Simulation summary

With r2SCAN+U, we obtain for CaF6VZn (space group P-31c) a gap slope with pressure of 23.8 meV/GPa, a calculated gap slope with log volume of -1.88 eV, a calculated least direct gap slope with log volume of -1.92 eV, a log moment slope with log volume of 0.01 and a hydrostatic bulk modulus of 78.9 GPa.

Calculations on BiAuSe2 (space group R-3m) with r2SCAN+rVV10 yield a gap slope with pressure of 143 meV/GPa, a calculated gap slope with log volume of -5.00 eV, a calculated least direct gap slope with log volume of -3.78 eV and a hydrostatic bulk modulus of 34.9 GPa.

Calculations on F2Ni (space group Pbcn) with r2SCAN+U yield a gap slope with pressure of 1.2 meV/GPa, a calculated gap slope with log volume of -0.14 eV, a calculated least direct gap slope with log volume of -0.74 eV, a log moment slope with log volume of 0.05 and a hydrostatic bulk modulus of 118 GPa. In experiments on F2Ni (P42/mnm), the bulk modulus is 119 GPa.

Calculations on CeCsMnO3 (space group Cmcm) with r2SCAN+U yield a gap slope with pressure of 69.9 meV/GPa, a calculated gap slope with log volume of -2.76 eV, a calculated least direct gap slope with log volume of -2.76 eV, a log moment slope with log volume of 0.06 and a hydrostatic bulk modulus of 39.5 GPa.

Calculations on CaF5V (space group C2/c) with r2SCAN+U yield a gap slope with pressure of -4.3 meV/GPa, a calculated gap slope with log volume of 0.35 eV, a calculated least direct gap slope with log volume of 0.35 eV, a log moment slope with log volume of 0.08 and a hydrostatic bulk modulus of 80.7 GPa.

With r2SCAN, we obtain for CaNbO4 (space group P-1) a gap slope with pressure of -6.5 meV/GPa, a calculated gap slope with log volume of 0.57 eV, a calculated least direct gap slope with log volume of -0.29 eV and a hydrostatic bulk modulus of 87.0 GPa.

Calculations on Y2Ag3BiSe6 (space group C2/m) with r2SCAN yield a gap slope with pressure of -13.4 meV/GPa, a calculated gap slope with log volume of 0.80 eV, a calculated least direct gap slope with log volume of -0.08 eV and a hydrostatic bulk modulus of 59.9 GPa.

With r2SCAN+rVV10, we obtain for CaSO4·2H2O (space group C2/c) a gap slope with pressure of 124 meV/GPa, a calculated gap slope with log volume of -6.15 eV, a calculated least direct gap slope with log volume of -6.33 eV and a hydrostatic bulk modulus of 49.7 GPa. As measured, CaSO4·2H2O (C2/c) has a bulk modulus of 42 GPa (gypsum, equation of state).

Calculations on Be2CaP2 (space group P-3m1) with r2SCAN yield a gap slope with pressure of -19.0 meV/GPa, a calculated gap slope with log volume of 1.62 eV, a calculated least direct gap slope with log volume of 1.55 eV and a hydrostatic bulk modulus of 85.3 GPa.

Calculations on Ca3N6SnZr2 (space group C2/m) with r2SCAN yield a gap slope with pressure of -1.6 meV/GPa, a calculated gap slope with log volume of 0.27 eV, a calculated least direct gap slope with log volume of -0.16 eV and a hydrostatic bulk modulus of 167 GPa.

Calculations on Bi2S2Te (space group R-3m) with r2SCAN+rVV10 yield a gap slope with pressure of -101 meV/GPa, a calculated gap slope with log volume of 3.05 eV, a calculated least direct gap slope with log volume of 1.40 eV and a hydrostatic bulk modulus of 30.3 GPa.

Calculations on C7H8ClNO6 (space group P-1) with r2SCAN+rVV10 yield a gap slope with pressure of -126 meV/GPa, a calculated gap slope with log volume of 1.92 eV, a calculated least direct gap slope with log volume of 1.52 eV and a hydrostatic bulk modulus of 15.2 GPa.

With r2SCAN+rVV10, we obtain for AuLaS2 (space group Pnnm) a gap slope with pressure of -66.9 meV/GPa, a calculated gap slope with log volume of 3.54 eV, a calculated least direct gap slope with log volume of 2.84 eV and a hydrostatic bulk modulus of 53.0 GPa.

Calculations on antifluorite Li2O with r2SCAN yield a gap slope with pressure of 24.6 meV/GPa, a calculated gap slope with log volume of -2.14 eV, a calculated least direct gap slope with log volume of -7.94 eV and a hydrostatic bulk modulus of 87.2 GPa. In the lab, it shows a bulk modulus of 89 GPa (room temperature or extrapolated to static limit).

Calculations on AgAl2CuS4 (space group I-42m) with r2SCAN yield a gap slope with pressure of 58.2 meV/GPa, a calculated gap slope with log volume of -4.70 eV, a calculated least direct gap slope with log volume of -4.70 eV and a hydrostatic bulk modulus of 80.7 GPa.

Calculations on C14H24Cl12MnN8Nb6 (space group Fm-3m) with r2SCAN+rVV10 yield a gap slope with pressure of -289 meV/GPa, a calculated gap slope with log volume of 9.06 eV, a calculated least direct gap slope with log volume of 8.98 eV, a log moment slope with log volume of -0.04 and a hydrostatic bulk modulus of 31.4 GPa.